Calculated properties

With G0W0+BSE, we obtain for HfO6Pb2Sn (Fm-3m) a 589 nm refractive index with excitonic contributions included of 2.631.
Calculations on Ni3P2 (P4/mbm) (P = 6 GPa) with mBEEF yield a mean atomic volume of 11 A^3/atom.
Calculations on BeAg2PbS4 (I-42m) with vdW-DF3-opt2 yield a heat of formation of -0.4 eV per atom.
With PET-OMAD-S (machine-learned potential), we obtain for Pt2ScY (P4/mmm) a mean atomic volume of 19 A^3/atom.
With r2SCAN, we obtain for ZrSnMoO6 (Cm) a N(E) within ~0.2 eV of E_F of 0.141 states/eV per atom, a spin polarization around the Fermi energy of 99.86 % and a maximum local spin moment of 1.742 μB.
With r2SCAN, we obtain for AlAs7In6 (R3m) a D_calc of 5.320 g/cc, a nearest-neighbor distance averaged over all atoms of 2.600 Å, a unit-cell edge length a of 4.276 Å, a c of 73.36 Å and a ⟨d⟩ from the As site to its 4 NNs of 2.620 Å.
With LAK, we obtain for PtSi2Ti (Pmmm) (-3% strain along [010], no Poisson relaxation) a N(E) within ~0.2 eV of E_F of 0.522 states/eV per atom, a Fermi-surface average of v_F of 5.090 10⁵ m/s, a strain-induced change in total energy of 9.621 meV/atom and a stress along the uniaxial loading direction (positive for tension) of -7.411 GPa.
Calculations on NiPdSi4Ti2 (Pm) (uniaxial strain ε = -3.6% along [010]) with PBEsol yield a mean atomic volume of 14 A^3/atom.
With WC, we obtain for H6NiSr (R-3m) a m_e* of 0.40 m0.
With r2SCAN, we obtain for Ag5LaTe4 (C2/m) a mean distance between the Te site and its first-shell neighbors of 2.905 Å.
With LDA, we obtain for C12H16Cl4N2O6Pt (P-1) (at 8 GPa) a mean atomic volume of 8 A^3/atom. In the lab, C12H16Cl4N2O6Pt (P-1) at ambient pressure shows a volume of 11.36 Å³/atom (173 K, diffraction).
Calculations on S5SnSr4 (I4/m) with r2SCAN yield a heat of formation of -2.0 eV per atom.
Calculations on Bi2O10Te3 (C2/c) ((001)-plane biaxial strain: -2.25%) with DSH yield a calculated band gap E_g of 4.8 eV.
Calculations on Cu3VSe2Te2 (I-4m2) with LDA yield a harmonic mean of the directional hole effective masses of 0.503 m0.
Calculations on ilmenite-type CdO3Sn with B1WC yield a calculated E_g^dir of 2.628 eV. Measurements on it find a band gap of 3.07 eV (ilmenite).
Calculations on Ag7Zn3 (C2/m) with HSE06 yield a mean atomic volume of 17 A^3/atom.
Calculations on Ag3AsSe3 (R3c) ((0001)-plane biaxial strain: +0.75%) with mBJ yield a harmonic mean of the directional hole effective masses of 0.467 m0.
Calculations on CSc2 (P-3m1) (P = 16 GPa) with AM05 yield a N(E) within ~0.2 eV of E_F of 0.823 states/eV per atom and a Fermi-surface average of v_F of 2.029 10⁵ m/s.
Calculations on ordered In0.25Ga0.75TlSe2 (P3m1) with HSE06+D3(BJ) yield a calculated E_g^dir of 0.488 eV.
With MEAM (force field), we obtain for CoMn (P3m1) ((10-10) biaxial strain, ε_∥ = +2.4%, ε_⊥ = 0) a strain-induced change in total energy of 14.57 meV/atom and a half-trace of the in-plane stress tensor (compression negative) of 7.870 GPa.
Calculations on AsB7N3P3 (Imm2) (P = 12 GPa) with PBE0 yield a calculated band gap E_g of 1.8 eV.
Calculations on Ta3Zr (Fm-3m) with RPA@r2SCAN (remark: doubtful: it includes the strain energy of another functional's geometry) yield a heat of formation of 0.1 eV per atom.
With HSE06, we obtain for AuBaGaZn2 (I4mm) a heat of formation of -0.4 eV per atom.
With HSE06, we obtain for BiCsSr (P4/nmm) (P = 3 GPa) an elastic constant C33 of 40.18 GPa, an elastic constant C44 of 1.89 GPa and a ν_VRH of 0.393.